Simulation summary

Calculations on cubic PTO (relaxed from Pm-3m) with DFT-PBE yield an average volume per atom of 12.5 Å^3/atom. Measurements on PbTiO3 (P4mm) find a volume of 12.68 Å³/atom (298 K, diffraction).
With DFT (LDA), we obtain for InAlP2 [R-3m] an average volume per atom of 18.0 Å^3/atom.
With DFT-PBEsol, we obtain for Ti₂IrCo₂Al [Amm2, orthorhombic] an average volume per atom of 13.1 Å^3/atom.
Calculations on ordered Cd₀.₄Zn₀.₆S₀.₆Se₀.₄ [R3m, rhombohedral] with DFT (LDA) yield an average volume per atom of 22.2 Å^3/atom.
Calculations on TiSi₅C₆ [P3m1, trigonal] (-1% uniaxial strain parallel to [112̄0]) with PET-OMat-S (machine-learned potential) yield an average volume per atom of 10.9 Å^3/atom.
Calculations on MnPt5Ni6 [P4/mmm] (+2% biaxial strain in the (001) plane) with DFT-PBEsol yield an average volume per atom of 12.7 Å^3/atom.
With DFT (LDA), we obtain for cubic LAO (biaxially strained by +1.5% in the (001) plane) an average volume per atom of 10.7 Å^3/atom. In experiments on unstrained LaAlO3 (Pm-3m), the volume is 11.08 Å³/atom (diffraction).
Calculations on ordered Ga₀.₂₅Al₀.₇₅N [Pm, monoclinic] with DFT-PBE yield an average volume per atom of 10.9 Å^3/atom.
With DFT-PBE, we obtain for AlGaO₃ [Pnma, orthorhombic] an average volume per atom of 9.6 Å^3/atom.
With DFT-PBEsol, we obtain for ordered In₀.₅Ga₀.₅P₀.₅Sb₀.₅ [P3m1, trigonal] (at 3 gigapascals) an average volume per atom of 25.6 Å^3/atom.
Calculations on ThSbTe [P4/nmm, tetragonal] with MACE-MPA-0 (machine-learned potential) yield an average volume per atom of 30.0 Å^3/atom.
With DFT-PBE, we obtain for ordered In₀.₇₅Ga₀.₂₅Te₀.₅Se₀.₅ [F222, orthorhombic] (biaxially strained by -1.5% in the (010) plane) an average volume per atom of 29.8 Å^3/atom.
Calculations on TaNb₂CN₂ [Immm, orthorhombic] (+1% uniaxial strain parallel to [010]) with PET-OMAD-S (machine-learned potential) yield an average volume per atom of 10.8 Å^3/atom.
With AM05, we obtain for Ta (tantalum metal) [Fm3̄m, cubic] an average volume per atom of 18.2 Å^3/atom. Experimentally, Ta (P-421m) has a volume of 18.34 Å³/atom (diffraction).
Calculations on Ti₂HfCN₂ [I4/mmm, tetragonal] with PET-MAD-S 1.6 (machine-learned potential) yield an average volume per atom of 10.6 Å^3/atom.
With GFN1-xTB (tight binding), we obtain for ordered Ge₀.₇₅Si₀.₂₅ [P4̄m2, tetragonal] (biaxially strained by -1% in the (100) plane) an average volume per atom of 23.4 Å^3/atom.
Calculations on BaPbTi₂O₆ [Pm, monoclinic] (biaxially strained by -1% in the (001) plane) with PET-OMat-S+D3(BJ) (machine-learned potential) yield an average volume per atom of 12.7 Å^3/atom.
Calculations on PdSnSb₂ [R3m, rhombohedral] with PET-OMat-S (machine-learned potential) yield an average volume per atom of 31.5 Å^3/atom.
Calculations on SnMgSe₂ [R3̄m, rhombohedral] with DFT-PBE yield an average volume per atom of 25.1 Å^3/atom.
Calculations on CoFe₇B₄ [Cmm2, orthorhombic] with PET-OMat-S (machine-learned potential) yield an average volume per atom of 9.0 Å^3/atom.
Calculations on Tl₄AsF [R3̄m, rhombohedral] (+3% uniaxial strain parallel to [112̄0]) with SevenNet-0 (machine-learned potential) yield an average volume per atom of 28.7 Å^3/atom.
With DFT-PBE, we obtain for NbIr3 [Pm-3m] an average volume per atom of 15.1 Å^3/atom. Measurements on it find a volume of 14.72 Å³/atom (diffraction).
Calculations on InGaN2 [P-6m2] with GFN1-xTB (tight binding) yield an average volume per atom of 14.6 Å^3/atom.
With MACE-MPA-0 (machine-learned potential), we obtain for ordered Sn₀.₇₅Si₀.₂₅O₂ [P3m1, trigonal] an average volume per atom of 26.1 Å^3/atom.
With DFT-PBE, we obtain for NbMo₃N₄ [P6̄m2, hexagonal] (P6̄m2 ordered phase, 6% dissimilar pairs) an average volume per atom of 10.3 Å^3/atom.
Calculations on Hf₃GeO₈ [P2/m, monoclinic] with MACE-MPA-0 (machine-learned potential) yield an average volume per atom of 12.0 Å^3/atom.
With PET-OMat-S (machine-learned potential), we obtain for NiCo3Si8 [Cmmm] an average volume per atom of 12.8 Å^3/atom.
With optB88-vdW, we obtain for LaIr3Pb2 [P6/mmm] an average volume per atom of 22.0 Å^3/atom.
With vdW-DF-C09, we obtain for alpha-titanium nitride bromide an average volume per atom of 17.6 Å^3/atom. Experiment gives it a volume of 18.26 Å³/atom (diffraction).
With MACE-MPA-0 (machine-learned potential), we obtain for PbSn [R3̄m, rhombohedral] (biaxially strained by +1.5% in the (101̄0) plane) an average volume per atom of 30.2 Å^3/atom.
With DFT-PBE, we obtain for zinc-blende CdSe [F-43m] (+1.5% uniaxial strain along [001]) an average volume per atom of 29.9 Å^3/atom. Experimentally, unstrained CdSe (P63mc) has a volume of 28.05 Å³/atom (diffraction).
With DFT (r2SCAN), we obtain for CdSO₄ (cadmium sulphate) [F4̄3m, cubic] (at 1.5 gigapascals) an average volume per atom of 23.3 Å^3/atom. When CdSO4 (Pmn21) at ambient pressure is measured, the volume is 12.12 Å³/atom (diffraction).